PBEsol run on cubic MnRhCoSi [F-43m] finished: polycrystalline Poisson's ratio ν (Hill average) = 0.330, vL (polycrystal) = 6.484 km s⁻¹, transverse acoustic velocity vT in polycrystalline form = 3.268 km s⁻¹, ΘD (elastic) = 477.3 K
PBEsol run on cubic Mo3Pd [Pm-3n] finished: polycrystalline Poisson's ratio ν (Hill average) = 0.352, vL (polycrystal) = 5.981 km s⁻¹, transverse acoustic velocity vT in polycrystalline form = 2.860 km s⁻¹, ΘD (elastic) = 387.4 K
rev-vdW-DF2 run on cubic WMo [Fd-3m] finished: polycrystalline Poisson's ratio ν (Hill average) = 0.295, vL (polycrystal) = 5.681 km s⁻¹, transverse acoustic velocity vT in polycrystalline form = 3.063 km s⁻¹, ΘD (elastic) = 405.2 K
PBEsol run on ZrPtPb [F-43m] finished: polycrystalline Poisson's ratio ν (Hill average) = 0.313, vL (polycrystal) = 4.149 km s⁻¹, transverse acoustic velocity vT in polycrystalline form = 2.163 km s⁻¹, ΘD (elastic) = 256.8 K
HSE06 run on cubic Mg4La4CdHg3In4 [P-43m], constrained to the Mg4La4Zn3CdIn4 lattice finished: polycrystalline Poisson's ratio ν (Hill average) = 0.378, vL (polycrystal) = 3.328 km s⁻¹, transverse acoustic velocity vT in polycrystalline form = 1.474 km s⁻¹, ΘD (elastic) = 169.2 K
PBEsol run on cubic SnHg3S4 [P-43m] finished: polycrystalline Poisson's ratio ν (Hill average) = 0.469, vL (polycrystal) = 2.986 km s⁻¹, ΘD (elastic) = 80.91 K
r2SCAN run on cubic RbYbBr3 [Pm-3m] finished: polycrystalline Poisson's ratio ν (Hill average) = 0.272, vL (polycrystal) = 3.065 km s⁻¹, transverse acoustic velocity vT in polycrystalline form = 1.715 km s⁻¹, ΘD (elastic) = 173.2 K
r2SCAN run on NbMnRhAl [F-43m] finished: polycrystalline Poisson's ratio ν (Hill average) = 0.272, vL (polycrystal) = 6.806 km s⁻¹, transverse acoustic velocity vT in polycrystalline form = 3.810 km s⁻¹, ΘD (elastic) = 524.5 K
LDA run on cubic Laves phase LaAl2 [Fd-3m] finished: polycrystalline Poisson's ratio ν (Hill average) = 0.242, vL (polycrystal) = 5.234 km s⁻¹, transverse acoustic velocity vT in polycrystalline form = 3.054 km s⁻¹, ΘD (elastic) = 363.7 K [observed: Debye temperature 352 K (calorimetric, low-temperature heat capacity)]
optB88-vdW run on cubic carbon dioxide (CO2) [Pa-3] finished: polycrystalline Poisson's ratio ν (Hill average) = 0.321 [observed: Poisson's ratio 0.26 (80 K)]
SG4 run on NbCo3Te4 [P-43m] finished: polycrystalline Poisson's ratio ν (Hill average) = 0.343, vL (polycrystal) = 3.410 km s⁻¹, transverse acoustic velocity vT in polycrystalline form = 1.669 km s⁻¹, ΘD (elastic) = 201.4 K
r2SCAN run on cubic CdYCu4 [F-43m] finished: polycrystalline Poisson's ratio ν (Hill average) = 0.300, vL (polycrystal) = 4.703 km s⁻¹, transverse acoustic velocity vT in polycrystalline form = 2.512 km s⁻¹, ΘD (elastic) = 336.4 K
HSE06 run on tetragonal Sc3Ni2Al [P4/mmm] finished: polycrystalline Poisson's ratio ν (Hill average) = 0.257, vL (polycrystal) = 6.231 km s⁻¹, transverse acoustic velocity vT in polycrystalline form = 3.563 km s⁻¹, ΘD (elastic) = 458.4 K
PBEsol run on tetragonal Cr2NiAu [P4/mmm] finished: polycrystalline Poisson's ratio ν (Hill average) = 0.257, vL (polycrystal) = 5.260 km s⁻¹, transverse acoustic velocity vT in polycrystalline form = 3.008 km s⁻¹, ΘD (elastic) = 425.4 K
HSE06 run on rhombohedral CaNiCl6 [R-3] (remark: doubtful: two programs disagree under PBEsol) finished: polycrystalline Poisson's ratio ν (Hill average) = 0.278
EAM (force field) run on cubic Cu7Ni [Fm-3m] finished: polycrystalline Poisson's ratio ν (Hill average) = 0.324, vL (polycrystal) = 4.841 km s⁻¹, transverse acoustic velocity vT in polycrystalline form = 2.469 km s⁻¹, ΘD (elastic) = 362.6 K
r2SCAN run on cubic Zr4P [Pm-3m] finished: polycrystalline Poisson's ratio ν (Hill average) = 0.287, vL (polycrystal) = 5.732 km s⁻¹, transverse acoustic velocity vT in polycrystalline form = 3.132 km s⁻¹, ΘD (elastic) = 362.1 K
PBEsol run on cubic sodium metatantalate [Pm-3m] finished: polycrystalline Poisson's ratio ν (Hill average) = 0.263, vL (polycrystal) = 7.311 km s⁻¹, transverse acoustic velocity vT in polycrystalline form = 4.144 km s⁻¹, ΘD (elastic) = 593.9 K
HSE06 run on cubic TaSb [P213] finished: polycrystalline Poisson's ratio ν (Hill average) = 0.304, vL (polycrystal) = 4.508 km s⁻¹, transverse acoustic velocity vT in polycrystalline form = 2.393 km s⁻¹, ΘD (elastic) = 295.0 K
HSE06 run on cubic K2ZrTaS6 [Fm-3m] finished: polycrystalline Poisson's ratio ν (Hill average) = 0.278, vL (polycrystal) = 5.946 km s⁻¹, transverse acoustic velocity vT in polycrystalline form = 3.295 km s⁻¹, ΘD (elastic) = 379.4 K
r2SCAN run on CsTaCl6 [F-43m] finished: polycrystalline Poisson's ratio ν (Hill average) = 0.328, vL (polycrystal) = 1.770 km s⁻¹, transverse acoustic velocity vT in polycrystalline form = 0.896 km s⁻¹, ΘD (elastic) = 91.59 K
PET-OMAD-S (machine-learned potential) run on scheelite-type barium tungsten oxide, initial space group C2/c finished: polycrystalline Poisson's ratio ν (Hill average) = 0.321, vL (polycrystal) = 3.804 km s⁻¹, transverse acoustic velocity vT in polycrystalline form = 1.952 km s⁻¹, ΘD (elastic) = 255.4 K
r2SCAN run on cubic PtSbSe [P213] finished: polycrystalline Poisson's ratio ν (Hill average) = 0.331, vL (polycrystal) = 4.022 km s⁻¹, transverse acoustic velocity vT in polycrystalline form = 2.021 km s⁻¹, ΘD (elastic) = 241.8 K
HSE06 run on cubic TaRhNi4 [F-43m] finished: polycrystalline Poisson's ratio ν (Hill average) = 0.309, vL (polycrystal) = 5.793 km s⁻¹, transverse acoustic velocity vT in polycrystalline form = 3.045 km s⁻¹, ΘD (elastic) = 444.7 K